Calculated properties

TiLi$_2$O$_3$ in Cmmm; optB86b-vdW; calculated lowest direct band-gap energy E$_{dir}$: 2.838 eV
La$_2$S$_3$ in R-3c; HSE06 hybrid DFT; calculated lowest direct band-gap energy E$_{dir}$: 3.691 eV; vs measured: La2S3 (γ, Th3P4-defect structure, I-43d): optical gap = 2.9 eV
LiGeNO in Pmmn; HSE06 hybrid DFT; calculated lowest direct band-gap energy E$_{dir}$: 3.491 eV
LiAlSe2 in P-3m1, on the lattice of LiAlS2; HSE06 hybrid DFT; calculated lowest direct band-gap energy E$_{dir}$: 3.699 eV; vs measured: unstrained LiAlSe2 (Pna21): band gap = 3.6 eV (powder, optical band gap)
TiSnPtS6 in P3m1, +3.6% shear strain between [1-100] and [11-20]; CAM-B3LYP; calculated lowest direct band-gap energy E$_{dir}$: 3.664 eV
Al$_2$Ga$_3$As$_4$Sb in R3m, with the lattice vectors of Ga$_3$Al$_2$P$_4$Sb; r2SCAN meta-GGA; calculated lowest direct band-gap energy E$_{dir}$: 0.723 eV
AlScN$_2$ in P4/mmm, -2.4% biaxial strain parallel to (001); HSE06 hybrid DFT; calculated lowest direct band-gap energy E$_{dir}$: 1.711 eV; strain energy: 18.49 meV/atom; direction-averaged in-plane stress σ$_{ip}$ (positive for tension): -13.15 GPa
AuLaO in P4/nmm; HSE06 hybrid DFT; calculated lowest direct band-gap energy E$_{dir}$: 0.752 eV; hole eff. mass (directional harmonic avg.): 0.528 mₑ; Voigt–Reuss–Hill shear modulus: 21.90 GPa; Young's modulus E in the Hill approximation: 59.88 GPa; c$_{11}$: 124.2 GPa; c$_{12}$: 48.73 GPa
SbBr3 in P-1; HSE06+D3(BJ); calculated lowest direct band-gap energy E$_{dir}$: 3.467 eV
Bi$_2$PbS$_4$ in R-3m; sX-LDA; calculated lowest direct band-gap energy E$_{dir}$: 1.025 eV
SrCa4CdSe6 in C2/m, -3.6% biaxial strain in the (010) plane, other dimensions held; r2SCAN0; calculated lowest direct band-gap energy E$_{dir}$: 4.153 eV
Ti$_4$HfS$_3$Se$_7$ in P3m1, with the lattice vectors of HfSn$_4$S$_3$Se$_7$; HSEsol; calculated lowest direct band-gap energy E$_{dir}$: 0.741 eV
Be$_4$PbSSe$_4$ in I-4m2, with the lattice vectors of CdBe$_4$SSe$_4$; HSE06 hybrid DFT; calculated lowest direct band-gap energy E$_{dir}$: 1.836 eV
CdPb$_3$Se$_2$Te$_2$ in R3m, with the lattice vectors of Hg$_3$CdSe$_2$Te$_2$; M06-SX; calculated lowest direct band-gap energy E$_{dir}$: 0.858 eV
AlGa$_3$PAs$_3$ in R3m; r2SCAN0; calculated lowest direct band-gap energy E$_{dir}$: 2.904 eV
PtPdRb$_4$H$_4$ in Cmmm, with the lattice vectors of Cs$_4$PdPtH$_4$; r2SCAN meta-GGA; calculated lowest direct band-gap energy E$_{dir}$: 1.335 eV
AlGa$_2$P$_2$As in I-4m2; HSE06 hybrid DFT; calculated lowest direct band-gap energy E$_{dir}$: 2.272 eV
Cs2NaInI4 in P2/m; HSE06 hybrid DFT; calculated lowest direct band-gap energy E$_{dir}$: 3.606 eV
MgSiN$_2$ in I-42d, P = 15 GPa; GLLB-SC; calculated lowest direct band-gap energy E$_{dir}$: 6.654 eV; vs measured: MgSiN2 (Pna21): smallest direct gap = 6.35 eV (film, optical transmittance)
Al4NP2As in Pm, on the lattice of Ga4NP2As; r2SCANh; calculated lowest direct band-gap energy E$_{dir}$: 0.707 eV
AlK$_2$F$_5$ in P4/mmm; r2SCAN+D3(BJ)-ATM; calculated lowest direct band-gap energy E$_{dir}$: 7.543 eV
Al3PAsSb in C222; HSE06 hybrid DFT; calculated lowest direct band-gap energy E$_{dir}$: 1.517 eV; hole eff. mass (directional harmonic avg.): 0.272 mₑ
Hg$_4$MgS$_4$Se in R3m, -1.6% biaxial strain parallel to (0001); HSE06 hybrid DFT; calculated lowest direct band-gap energy E$_{dir}$: 0.779 eV; strain energy: 4.148 meV/atom; direction-averaged in-plane stress σ$_{ip}$ (positive for tension): -1.599 GPa
In$_3$AlP$_4$ in P-43m; DFT (PBEsol); calculated lowest direct band-gap energy E$_{dir}$: 1.195 eV; vs measured: In3AlP4 (alloy, P63mc): band gap = 2.05 eV (nanostructure, 300 K, cathodoluminescence)